Computed values

SnSiO4 (Cmmm), (010) surface, 9.7 Å film by PBE0@PBE -> E<sub>vac</sub> − E<sub>CBM</sub> 4.89 eV
SnGe<sub>2</sub>S<sub>3</sub> (11-20) (No. 156), 5.8 Å film by DFT-LDA -> E<sub>vac</sub> − E<sub>CBM</sub> 4.37 eV
HfSnS<sub>4</sub> (No. 10), isolated sheet, 2 layers by rSCAN -> E<sub>vac</sub> − E<sub>CBM</sub> 6.38 eV
GeSb2Se2Te2 (R3m), sheet, 1 layer by HSE03 (remark: doubtful) -> E<sub>vac</sub> − E<sub>CBM</sub> 5.37 eV
baddeleyite (zirconium(IV) oxide), (010) surface plane, 10.5 Å film by HSE06@PBE -> E<sub>vac</sub> − E<sub>CBM</sub> 1.34 eV [expt.: ZrO2 (phase not stated): electron affinity = 2.4 eV]
zinc blende gallium monophosphide (110) (No. 216), 7.7 Å film by HSE06@PBE -> E<sub>vac</sub> − E<sub>CBM</sub> 3.94 eV [expt.: electron affinity = 3.74 eV ((110) face, photoemission ionisation energy less the band gap)]
CaCuP (11-20) (No. 194), 6.1 Å film by rev-vdW-DF2 -> E<sub>vac</sub> − E<sub>CBM</sub> 3.90 eV
Ge<sub>2</sub>CO<sub>2</sub> (No. 119), isolated sheet, 1 layer by PBE+D3 -> E<sub>vac</sub> − E<sub>CBM</sub> 5.94 eV
orthorhombic magnesium silicon nitride (100), 7.9 Å film by PBE0@PBE -> E<sub>vac</sub> − E<sub>CBM</sub> 1.91 eV
BaCd<sub>2</sub>Sb<sub>2</sub>, slab cut parallel to the (10-11) plane, about 7 Å thick (on the ordered crystal's own axes), with Sr for the outermost Ba by AM05 -> E<sub>vac</sub> − E<sub>CBM</sub> 3.39 eV
Sc<sub>2</sub>TiSiO<sub>7</sub> (010) (No. 8), 4.4 Å film by GGA-PBEsol -> E<sub>vac</sub> − E<sub>CBM</sub> 2.06 eV
potassium iodide (KI), slab cut parallel to the (001) plane, about 11 Å thick, with Rb for the outermost K by GGA-PBEsol -> E<sub>vac</sub> − E<sub>CBM</sub> 1.65 eV